HSE06 hybrid DFT predicts that rhombohedral AlGa2B2P5 (space group R3m, rhombohedral) has a computed bandgap of 1.47 eV.

DFT-LDA gives monoclinic PdMnSeS3 (space group Cm, monoclinic) a highest spin moment of any atom of 2.632 μ_B.

LAK gives tetragonal Bi3Hg4Cs (space group P4/mmm, tetragonal) a computed bandgap of 0.00 eV.

r²SCAN+D3(BJ) predicts that monoclinic C5H4N2O2 (space group P21/m, monoclinic) (at 4 GPa) has a lattice parameter a of 5.634 Å, a lattice parameter b of 5.510 Å, a lattice constant c of 7.311 Å, a ρ_calc of 1.942 g/cc, a ⟨dNN⟩ of 1.156 Å and a shortest C–neighbor distance in the first coordination shell of 1.072 Å. As measured, C5H4N2O2 (P21/m) has a = 6.008, b = 6.352, c = 7.483 Å (single crystal, 293 K, single-crystal X-ray diffraction, on the paper's own axes).